## wurtzite GaSb [P63mc], (10-10) surface, 14.9 Å film
HSE06@PBE results
theoretical band gap: 0.9 eV
experiment: GaSb (P63mc): band gap 0.84 eV (nanostructure, monochromated valence EELS onset)

## La2O2Se [No. 164], (11-20) slab, 8.1 Å thick film
DFT (PBEsol) results
theoretical band gap: 2.2 eV

## Al2PSb [No. 160], (11-20) slab, 8.2 Å thick film
HSE06 hybrid DFT results
theoretical band gap: 1.5 eV

## anatase-type ZrO2 [I41/amd], (110) surface, 5.6 Å film
HSE06@PBE results
theoretical band gap: 5.8 eV
experiment: bulk ZrO2 (phase not stated): band gap 5.8 eV (indirect)

## β-InSe, 2D sheet, number of layers: 2
HSEsol results
theoretical band gap: 1.8 eV
experiment: InSe (P63/mmc): band gap 1.34 eV (as the energy of the lowest free exciton, at 17 K, by optical absorption, on a single crystal)

## ZnS, slab model of the (110) surface, film thickness ~10 Å
HSE06+D3(BJ) results
theoretical band gap: 3.7 eV

## wurtzite AlN, (11-20) slab, 6.3 Å thick film
HSE06@PBE results
theoretical band gap: 4.0 eV
experiment: bulk AlN (wurtzite, P63mc): band gap 6.3 eV (298 K)

## Bi2Sb2Se3Te3 [No. 6]
r2SCAN+D3(BJ) results
theoretical band gap: 0.3 eV